Simulation summary

Calculations on Sn$_7$C (#215) (-4.5% (001) biaxial strain) with GFN1-xTB (tight binding) (remark: without LO-TO splitting) yield a top optical phonon of 524 cm⁻¹.

With RPBE, we obtain for RbPb$_2$PBr$_2$ (#187) ((0001) in-plane biaxial strain of +2%, no out-of-plane cell relaxation) (remark: without LO-TO splitting) a top optical phonon of 183 cm⁻¹.

With DFT (r2SCAN), we obtain for LaTaO4 (P-4m2) (remark: without LO-TO splitting) a top optical phonon of 657 cm⁻¹. As measured, LaTaO4 (P21/c) has a highest zone-centre phonon of 832 cm⁻¹ (polycrystal, 97.5% dense, infrared reflectivity fit).

Calculations on Ca3CTe (Pm-3m) with PET-MAD-S 1.6 (machine-learned potential) (remark: without LO-TO splitting) yield a top optical phonon of 363 cm⁻¹.

With SevenNet-l3i5 (machine-learned potential), we obtain for Ti$_2$TaVC$_4$ (#12) (remark: without LO-TO splitting) a top optical phonon of 733 cm⁻¹.

With PET-OMat-S (machine-learned potential), we obtain for Co$_2$Ru$_3$Al$_5$ (#65) (remark: without LO-TO splitting) a top optical phonon of 378 cm⁻¹.

With MACE-MPA-0 (machine-learned potential), we obtain for Pb3Se2Te (P-3m1) (-0.75% biaxial strain in the (0001) plane) (remark: without LO-TO splitting) a top optical phonon of 168 cm⁻¹.

With DFT (PBEsol), we obtain for a sheet of GeBi2Te4 (+2% biaxial strain in its plane) (remark: without LO-TO splitting) a top optical phonon of 170 cm⁻¹.

Calculations on Hf2Au (I4/mmm) (+1.5% biaxial strain in the (001) plane) with DFT (PBE) (remark: without LO-TO splitting) yield a top optical phonon of 161 cm⁻¹.

With DFT (PBEsol), we obtain for Ni$_2$V$_2$N (#123) (remark: without LO-TO splitting) a top optical phonon of 707 cm⁻¹.

Calculations on MnNbO$_4$ (#65) with DFT (PBEsol) (remark: not the ground state; without LO-TO splitting) yield a top optical phonon of 739 cm⁻¹.

Calculations on NaZn2Ge2 (I4/mmm) with DFT (r2SCAN) (remark: without LO-TO splitting) yield a top optical phonon of 254 cm⁻¹.

With revPBE, we obtain for cubic potassium metaniobate (remark: without LO-TO splitting) a top optical phonon of 454 cm⁻¹. Measurements on it find a highest zone-centre phonon of 826 cm⁻¹ (cubic, 710 K, LO3 mode, IR reflectance).

Calculations on TiSiC$_2$ (#160) with DFT (PBE) (remark: without LO-TO splitting) yield a top optical phonon of 741 cm⁻¹.

With DFT (r2SCAN), we obtain for NbMo (#65) (remark: without LO-TO splitting) a top optical phonon of 246 cm⁻¹.

Calculations on MgZn2Se3 (Pmm2) with SevenNet-0 (machine-learned potential) (remark: without LO-TO splitting) yield a top optical phonon of 272 cm⁻¹.

With revPBE, we obtain for indium mononitride (remark: without LO-TO splitting) a top optical phonon of 519 cm⁻¹. Measurements on InN (F-43m) find a highest zone-centre phonon of 457 cm⁻¹ (film, Raman scattering).

With SevenNet-l3i5+D3(BJ) (machine-learned potential), we obtain for ordered Sn$_{0.5}$Si$_{0.5}$O$_2$ (#4) (remark: without LO-TO splitting) a top optical phonon of 1060 cm⁻¹.

Calculations on Ag3Sn (Pm-3m) with DFT (PBEsol) (remark: without LO-TO splitting) yield a top optical phonon of 150 cm⁻¹.

Calculations on ScNbH$_2$ (#47) (+1.2% (100) biaxial strain) with DFT (PBE) (remark: without LO-TO splitting) yield a top optical phonon of 1382 cm⁻¹.

Calculations on Si3Ge2Sn (P3m1) (+1% biaxial strain in the (0001) plane, other dimensions held) with DFT (r2SCAN) (remark: without LO-TO splitting) yield a top optical phonon of 464 cm⁻¹.

With DFT (PBE), we obtain for ordered W$_{0.5}$Mo$_{0.5}$ (#65) (remark: without LO-TO splitting) a top optical phonon of 242 cm⁻¹.

With MACE-MPA-0 (machine-learned potential), we obtain for cubic gallium mononitride (uniaxial [111] strain of +1.5%, laterally clamped) (remark: without LO-TO splitting) a top optical phonon of 490 cm⁻¹. As measured, unstrained GaN (F-43m) has a highest zone-centre phonon of 552 cm⁻¹.

Calculations on Ga$_2$AlSb$_3$ (#44) (uniaxially strained by +3% along [100]) with DFT (PBE) (remark: without LO-TO splitting) yield a top optical phonon of 296 cm⁻¹.

With DFT (PBE), we obtain for Al2PAs (P3m1) (+3.6% biaxial strain in the (0001) plane, other dimensions held) (remark: without LO-TO splitting) a top optical phonon of 381 cm⁻¹.

With DFT (PBEsol), we obtain for zinc(II) fluoride (#180) (remark: without LO-TO splitting) a top optical phonon of 607 cm⁻¹. As measured, ZnF2 (rutile, P42/mnm) has a highest zone-centre phonon of 522 cm⁻¹ (B2g Raman).

With MACE-MPA-0 (machine-learned potential), we obtain for NbTa2C2Si (P-3m1) (remark: without LO-TO splitting) a top optical phonon of 501 cm⁻¹.

Calculations on boron monoarsenide (#194) (-1% (0001) biaxial strain) with rev-vdW-DF2 (remark: without LO-TO splitting) yield a top optical phonon of 845 cm⁻¹. In the lab, unstrained BAs (zinc blende, F-43m) shows a highest zone-centre phonon of 698 cm⁻¹ (single crystal, 294 K, Raman spectroscopy).

Calculations on HfWO5 (I4mm) with SevenNet-l3i5 (machine-learned potential) (remark: without LO-TO splitting) yield a top optical phonon of 975 cm⁻¹.

Calculations on Cd$_4$Mg$_2$S$_5$Te (#156) with PET-MAD-S 1.6+D3(BJ) (machine-learned potential) (remark: without LO-TO splitting) yield a top optical phonon of 394 cm⁻¹.

With DFT (PBE), we obtain for ordered CdS$_{0.75}$Se$_{0.25}$ (#156) (under 2 GPa pressure) (remark: without LO-TO splitting) a top optical phonon of 291 cm⁻¹.

Calculations on aluminium arsenide (cell parameters taken from GaAs) with PET-OMat-S (machine-learned potential) (remark: without LO-TO splitting) yield a top optical phonon of 343 cm⁻¹. Experiment gives unstrained AlAs (zinc blende, F-43m) a highest zone-centre phonon of 363 cm⁻¹ (Raman).